Computed values

Cu2Cd [P6_3/mmc] (uniaxial strain ε = -2% along [11-20]) was studied in GGA-PBEsol, where its DOS near E_F (about ±0.4 eV) equals 0.342 states/eV per atom, its total energy per atom referenced to zero strain equals 1.855 meV per atom and its σ (uniaxial, tension positive) equals -1.856 GPa.
In the lab, SrTiO3 (Pm-3m) shows a smallest direct gap of 3.75 eV (cubic perovskite). Within GW (G0W0 from LDA), cubic perovskite SrTiO3 is found to have a calculated minimum direct band gap of 3.774 eV.
Within GGA-PBE, a sheet of AlCl3 (+1% biaxial strain in its plane) is found to have a total energy per atom referenced to zero strain of 1.262 meV per atom and a mean in-plane 2D stress (positive = tensile) of 0.510 N/m.
Within GLLB-SC, Ga2AlAs3 [P3m1] (+2.4% biaxial strain in the (0001) plane, other dimensions held) is found to have an effective mass of electrons of 0.06 m0.
ZrTa3Si8 [Amm2] was studied in SevenNet-l3i5 (machine-learned potential), where its formation energy per atom equals -0.5 eV per atom.
Within PET-MAD-S 1.6 (machine-learned potential), Mg14AlCd [P-6m2] is found to have a formation energy per atom of 0.0 eV per atom.
TiSi2O6 [C2] was studied in GGA-PBEsol (remark: doubtful: it includes the strain energy of another functional's geometry), where its formation energy per atom equals -2.8 eV per atom.
Within GFN1-xTB (tight binding), In2GaN3 [I-4m2] is found to have a volume per atom of 16 A^3/atom.
LiVP3O10H [C2] was studied in GGA-PBE, where its maximum local spin moment equals 1.816 Bohr magnetons.
Experiment gives unstrained CeO2 (Fm-3m) a volume of 13.20 Å³/atom (diffraction). ceria (CeO2) (uniaxial strain ε = +3% along [111]) was studied in PBE+D3, where its volume per atom equals 14 A^3/atom.
Within HSE, H12CuSiN2O6 [P-1] is found to have a magnetization M of 0.0 μB/atom.
Experimentally, CoFe (Pm-3m) has a volume of 11.66 Å³/atom (diffraction). CoFe [R-3m] was studied in GGA-PBEsol, where its volume per atom equals 11 A^3/atom.
An ultrathin sheet of ordered In0.5Ga0.5Se was studied in PBEsol+D3(BJ) (remark: doubtful), where its VBM depth below vacuum equals 5.7 eV.
Within rev-vdW-DF2, Al2NP [P-6m2] is found to have an effective mass of electrons of 0.16 m0.
Hf3ZrS7Se [Cm] (uniaxial strain ε = +1.2% along [010]) was studied in PET-OMat-S+D3(BJ) (machine-learned potential), where its volume per atom equals 22 A^3/atom.
Mg4CGe [P4/mmm] was studied in SevenNet-l3i5 (machine-learned potential) (remark: doubtful: the cell is unstable against strain in DFT), where its second-order elastic constant C11 equals 100.3 GPa, its second-order elastic constant C12 equals 47.86 GPa, its second-order elastic constant C13 equals 35.63 GPa, its second-order elastic constant C33 equals 156.8 GPa and its second-order elastic constant C44 equals -1.65 GPa.
Within LDA, FeCoC2O6 [R-3] is found to have a magnetization M of 0.7 μB/atom.
A sheet of WMoSe4 (+0.5% biaxial strain in its plane) was studied in PBE+SOC, where its hole effective mass m_h* harmonically averaged over directions equals 0.463 m0.
V2RuFe [P4/mmm] (-0.8% biaxial strain in the (100) plane) was studied in RPBE, where its volume per atom equals 13 A^3/atom.
Within HSE, a sheet of LaTe3 (on the lattice of ThTe3) is found to have a calculated energy band gap of 0.0 eV.
RbEu2Ta3O10 [P4/mmm] was studied in PBE+U, where its unit cell dimension a equals 3.964 Å and its unit-cell edge length c equals 15.50 Å.
Within r²SCAN, Si3CO8 [C2] is found to have an effective mass of electrons of 0.52 m0.
ordered W0.25Mo0.75O3 [Pm] was studied in rev-vdW-DF2, where its hole effective mass m_h* harmonically averaged over directions equals 1.751 m0.
CuScCl4 [Cmmm] (6 GPa) was studied in GGA-PBE, where its calculated minimum direct band gap equals 0.752 eV.
Within PW91, KMgP [P4/nmm] is found to have a formation energy per atom of -0.7 eV per atom.
Within SevenNet-l3i5+D3(BJ) (machine-learned potential), rhombohedral WS2 ((10-10) biaxial strain, ε = -2%) is found to have a total energy per atom referenced to zero strain of 5.479 meV per atom and an average in-plane normal stress (+ tensile, − compressive) of -2.620 GPa.
GaVS4 [Cmmm] (12 GPa) was studied in GGA-PBEsol (remark: doubtful), where its shortest Ga nearest-neighbour distance equals 2.272 Å.
Within GGA-PBE, La2Cr7Ni [I4_1md] is found to have a maximum local spin moment of 0.010 Bohr magnetons.
CoCdSb2S2 [Pm] (-3% biaxial strain in the (001) plane, other dimensions held) was studied in PET-OMat-S (machine-learned potential), where its total energy per atom referenced to zero strain equals 21.17 meV per atom and its average in-plane normal stress (+ tensile, − compressive) equals -5.690 GPa.
Within GGA-PBE, CdZnSeTe [P3m1] ((0001) biaxial strain, ε = -0.5%) is found to have a volume per atom of 30 A^3/atom.
H4NiO2BrCl [Cm] was studied in PBE+U (remark: doubtful), where its hole effective mass m_h* harmonically averaged over directions equals 1.096 m0.
Within PBE+D3(BJ), SnReS2Se2 [P3m1] is found to have a DOS near E_F (about ±0.4 eV) of 0.470 states/eV per atom.